Computed values

Q: What does an independent-particle absorption spectrum (r2SCAN, shifted to HSE06's gap) give for Ag2 Ba1 S2 (space group P-3m1) (gap: HSE06, wavelength: 589, thickness: 500)?
A: The calculated absorption onset offset E_onset − E_g is 0.05 eV, the refractive index at 589 nm is 2.76 and the birefringence at 589 nm is 0.017.

Q: What does an independent-particle absorption spectrum (r2SCAN, shifted to G0W0's gap) give for K1 Mo1 O6 Ta1 (space group Cmm2) (gap: G0W0, wavelength: 285, thickness: 500)?
A: The calculated absorption onset offset E_onset − E_g is 0.87 eV, the refractive index at 285 nm is 3.25 and the birefringence at 285 nm is 0.161.

Q: What does an independent-particle absorption spectrum (r2SCAN+rVV10, shifted to G0W0's gap) give for Na2 O3 Ti1 (space group P2₁/c) (gap: G0W0, wavelength: 278, thickness: 500)?
A: The calculated absorption onset offset E_onset − E_g is 0.02 eV, the refractive index at 278 nm is 1.86 and the birefringence at 278 nm is 0.133.

Q: What does an independent-particle absorption spectrum (r2SCAN, shifted to HSE06's gap) give for F3 K3 P4 (space group P2/m) (gap: HSE06, wavelength: 589, thickness: 500)?
A: The calculated absorption onset offset E_onset − E_g is 0.18 eV, the variation of the optical absorption onset with polarisation is 1.55 eV, the absorption coefficient at 589 nm is 5.70 per μm, the maximum theoretical power conversion efficiency (PCE) of a solar absorber layer 500 nm thick is 24.5 %, the refractive index at 589 nm is 2.40 and the birefringence at 589 nm is 0.535.

Task: estimate the an independent-particle absorption spectrum (r2SCAN+rVV10, shifted to HSE06's gap) result for Cl4 Cs1 Ga1 (space group I4₁/a) (gap: HSE06, wavelength: 589, thickness: 500).
Answer: calculated absorption onset offset E_onset − E_g 0.14 eV, refractive index at 589 nm 1.64 and birefringence at 589 nm 0.004

Q: What does an independent-particle absorption spectrum (r2SCAN+rVV10, shifted to HSE06's gap) give for CsPdTlAs2 (space group Cmcm) (gap: HSE06, wavelength: 589, thickness: 500)?
A: The calculated absorption onset offset E_onset − E_g is 0.19 eV.

Q: What does an independent-particle absorption spectrum (r2SCAN+rVV10, shifted to HSE06's gap) give for Na2 O4 W1 (space group C2/c) (gap: HSE06, wavelength: 278, thickness: 500)?
A: The calculated absorption onset offset E_onset − E_g is 0.03 eV, the refractive index at 278 nm is 2.18 and the birefringence at 278 nm is 0.153.
Measurements on Na2 O4 W1 (Fd-3m) find a refractive index of 1.679 (powder, at 589 nm, grain immersion).

Q: What does r²SCAN give for Ga3 In1 S3 Se1 (space group P3m1) (gap: own, wavelength: 589, thickness: 500)?
A: The calculated absorption onset offset E_onset − E_g is 0.42 eV, the calculated Kane energy E_P of the lowest direct interband transition is 2.51 eV, the variation of the optical absorption onset with polarisation is 1.15 eV, the absorption coefficient at 589 nm is 2.18 per μm, the maximum theoretical power conversion efficiency (PCE) of a solar absorber layer 500 nm thick is 22.8 % and the refractive index at 589 nm is 3.10.

Task: estimate the an independent-particle absorption spectrum (r2SCAN, shifted to HSE06's gap) result for Ag1 Bi1 O6 Ti2 (space group Cm) (gap: HSE06, wavelength: 1550, thickness: 500).
Answer: calculated absorption onset offset E_onset − E_g 0.19 eV, refractive index at 1550 nm 2.39 and birefringence at 1550 nm 0.086

Task: estimate the an independent-particle absorption spectrum (r2SCAN+rVV10, shifted to HSE06's gap) result for Na3 O1 S3 V1 (space group Cmc2₁) (gap: HSE06, wavelength: 589, thickness: 500).
Answer: calculated absorption onset offset E_onset − E_g 0.10 eV, variation of the optical absorption onset with polarisation 0.20 eV, absorption coefficient at 589 nm 0.00 per μm, maximum theoretical power conversion efficiency (PCE) of a solar absorber layer 500 nm thick 4.9 %, refractive index at 589 nm 2.33 and birefringence at 589 nm 0.414

Q: What does an independent-particle absorption spectrum (r2SCAN+rVV10, shifted to HSE06's gap) give for delafossite CuGaO2 (space group R-3m) (gap: HSE06, wavelength: 290, thickness: 500)?
A: The calculated absorption onset offset E_onset − E_g is 1.93 eV, the refractive index at 290 nm is 2.82 and the birefringence at 290 nm is 0.867.

Q: What does an independent-particle absorption spectrum (r2SCAN, shifted to HSE06's gap) give for Ag1 Ge2 Li1 Te3 (space group Cm) (gap: HSE06, wavelength: 589, thickness: 500)?
A: The calculated absorption onset offset E_onset − E_g is 0.10 eV, the variation of the optical absorption onset with polarisation is 0.47 eV, the absorption coefficient at 589 nm is 49.14 per μm, the maximum theoretical power conversion efficiency (PCE) of a solar absorber layer 500 nm thick is 29.4 %, the refractive index at 589 nm is 5.76 and the birefringence at 589 nm is 0.726.